[DFT (r2SCAN)] AgInS2 (silver indium sulfide) (space group Amm2): V/N = 24.8 Å^3/atom [measured: AgInS2 (R-3m): volume 19.76 Å³/atom (diffraction)]